Simulation summary

| formula | symmetry | system | method | average volume per atom [Å3/atom] | experimental value |
|---|---|---|---|---|---|
| Cu2Sc | #191 | at a pressure of 3 GPa | vdW-DF-cx | 14.6 | - |
| Pb2Mn3O9 | #9 | - | PBE+U | 13.7 | - |
| rock-salt PbTe | Fm-3m | at 1 GPa | PET-OMAD-S (machine-learned potential) | 32.7 | PbTe (Fm-3m) at ambient pressure: volume = 29.18 Å³/atom (diffraction) |
| cubic perovskite CsCdF3 | Pm-3m | +2% biaxial strain in the (111) plane | DFT-PBE | 19.3 | - |